First-principles data

## hexagonal ordered Hg0.5Zn0.5Se (space group P6_3mc), P3m1 ordered phase, 50% dissimilar pairs
PET-MAD-S 1.6 (machine-learned potential) results
volume per atom: 26 Å³ per atom

## monoclinic silica (SiO2) (space group C2)
GGA-PBE results
volume per atom: 17 Å³ per atom
expt.: SiO2 (P3221): volume = 12.56 Å³/atom (diffraction)

## tetragonal SiWO5 (space group I4mm)
MACE-MPA-0 (machine-learned potential) results
volume per atom: 15 Å³ per atom

## scheelite-type potassium perruthenate
r²SCAN results
remark: doubtful
N(E) within ~0.4 eV of EF: 0.428 states/eV per atom
spin polarisation near the Fermi level: 82.67 %

## cubic In2RhLi (space group Fm-3m)
r²SCAN results
remark: without LO-TO splitting
highest optical phonon frequency at Γ: 333 cm-1

## bcc molybdenum
LDA results
C44: 110.2 GPa
expt.: C44 = 109 GPa (body-centered cubic, quoted earlier experiment)

## rhombohedral ordered CdS0.6Se0.4 (space group R3m)
revTPSS results
electron effective mass: 0.11 m_0

## rhombohedral Hf2CN (space group R-3m), -0.5% (0001) biaxial strain
GGA-PBEsol results
unit-cell edge length a: 3.203 angstrom
c: 15.81 angstrom
volumetric mass density: 13.58 g cm⁻³
average nearest-neighbour interatomic distance: 2.266 angstrom
minimum first-shell distance around C: 2.261 angstrom
maximum first-shell bond length around carbon: 2.261 angstrom

## rocksalt strontium oxide (space group Fm-3m), at 5 GPa
B3LYP results
theoretical bandgap energy: 5.3 eV
expt.: SrO (Fm-3m) at ambient pressure: band gap = 5.8 eV

## TaZn2 (space group Fd-3m), on the lattice of HfZn2
GGA-PBEsol results
N(E) within ~0.2 eV of EF: 0.456 states/eV per atom

## cubic platinum (Pt) (space group Fm-3m)
GGA-PBEsol results
N(E) within ~0.2 eV of EF: 1.784 states/eV per atom
mean Fermi velocity ⟨vF⟩: 4.312 10⁵ m/s
GH: 67.10 GPa
Young's modulus (Voigt–Reuss–Hill average): 186.8 GPa
C11: 358.6 GPa
C12: 253.3 GPa
expt.: shear modulus = 64 GPa (approximate, depends on sample preparation), Young's modulus = 170 GPa (fcc, 293 K), C11 = 346.7 GPa (single crystal, 300 K), C12 = 250.7 GPa (cubic, single crystal)

## rhombohedral metaarsenic acid (HAsO3) (space group R-3)
RPBE+D3 results
remark: doubtful: it includes the strain energy of another functional's geometry
formation enthalpy: -0.7 eV atom⁻¹

## Ga3AlO6 (space group Cm), -0.5% biaxial strain in the (001) plane
GGA-PBEsol results
electron effective mass: 0.27 m_0

## tetragonal Zn3Ge2 (space group P4/mbm)
r²SCAN results
volume per atom: 17 Å³ per atom

## paraelectric lithium niobate
GGA-PBE results
formation enthalpy: -2.6 eV atom⁻¹
expt.: LiNbO3 (hexagonal, R3c): formation enthalpy = -1365.2 kJ/mol (298 K)

## CrF2 (space group P21/c), +1.2% biaxial strain in the (100) plane
CHGNet 0.3.0+D3(BJ) (machine-learned potential) results
lowest ω_opt(Γ) (< 0 if imaginary): 53.46 cm-1